Computed values

## L12 Pt3Ga (space group Pm-3m)
GGA-PBE results
unit-cell edge length a: 3.941 Å
volumetric mass density: 17.76 g/cc
nearest-neighbor distance averaged over all atoms: 2.787 Å
average bond length from Pt to its 12 closest atoms: 2.787 Å
experimental value: a = 3.892 Å (γ', AuCu3 type)

## Al3InSb2As2 (space group Cmm2)
GGA-PBE results
cell volume per atom: 28.2 Å^3/atom

## MgZnSe2 (space group R-3m), (10-10) surface, 6.6 Å film
r2SCAN+rVV10 results
calculated min. direct gap: 1.144 eV

## CoAgAl2 (space group P4/mmm), (110) surface plane, film thickness 6.1 Å
LDA results
density of electronic states g(E) within roughly 0.2 eV on either side of the Fermi level: 0.770 states/eV per atom
maximum local spin moment: 0.210 μ_B

## In2GaAlN4 (space group I-4)
GGA-PBE results
cell volume per atom: 13.4 Å^3/atom

## Co3Cu2AgSn2 (space group Pmm2)
GGA-PBE results
remark: doubtful: it includes the strain energy of another functional's geometry
mixing energy relative to Co3Cu3Sn2 and Co3Ag3Sn2 in the Pmm2 structure: 5.183 meV atom⁻¹

## MgZnO2 (space group P-3m1), neutral Mg-on-Zn antisite (site 1 of 2), 48-atom cell
LDA results
calculated widest gap in the density of states around EF: 2.229 eV
calculated energy of the lowest unoccupied state relative to the highest occupied state: 2.229 eV
experimental value: Mg0.5Zn0.5O (alloy): band gap = 4.5 eV (film, metastable solid solution)

## manganese(II) chromite (space group Fd-3m), neutral Cr_Mn defect, 28-atom host supercell, chemical potentials taken from the elemental phases
GGA-PBE results
remark: doubtful
energy of formation: 1.03 eV

## nickel monoaluminide (space group P213), (001) surface plane, film thickness 6.9 Å
GGA-PBE results
work function Φ: 4.41 eV
experimental value: NiAl (Pm-3m): work function = 4.8 eV (single crystal, (110) face)

## Hf2ZrMoC4 (space group C2/m), (010) surface, 8.1 Å film
GGA-PBEsol results
remark: doubtful: it includes the strain energy of another functional's geometry
surface energy: 3.32 J m-2

## SiSn (space group Pmm2), As_Sn defect (site 3 of 4), 25% As substitution
r²SCAN results
remark: doubtful
cell spin magnetic moment: 0.259 μ_B
maximum local spin moment: 0.086 μ_B

## strontium monoxide, film, in (001) orientation,, thickness ~13 Å, Co replacing the outermost Sr atoms
GGA-PBEsol results
net magnetization: 0.60 μ_B/atom

## Ni3Sn2Sb2 (space group C2/m), (001) surface plane, film thickness 10.2 Å
vdW-DF-cx results
work function Φ: 4.31 eV

## Li2GaPTe (space group P4/mmm), Se_P defect, sublattice concentration 1/5
GGA-PBEsol results
unit-cell edge length a: 3.613 Å
lattice parameter c: 7.606 Å
average distance from the dopant site to its 6 nearest neighbors: 2.619 Å
volumetric strain based on volume per atom: 1.364 %

## HfTi3Si3Ge (space group Pm), Ta_Ti defect (site 3 of 3), sublattice concentration 1/12
r²SCAN results
unit-cell edge length a: 5.083 Å
unit-cell edge length b: 3.694 Å
lattice parameter c: 6.655 Å
average distance from the dopant site to its 7 nearest neighbors: 2.697 Å
volumetric strain based on volume per atom: 0.012 %

## copper indium selenide (space group Pmn21)
PBE+D3(BJ) results
remark: doubtful: it includes the strain energy of another functional's geometry
E_f: -0.33 eV atom⁻¹
experimental value: CuInSe2 (I-42d): formation enthalpy = -200 kJ/mol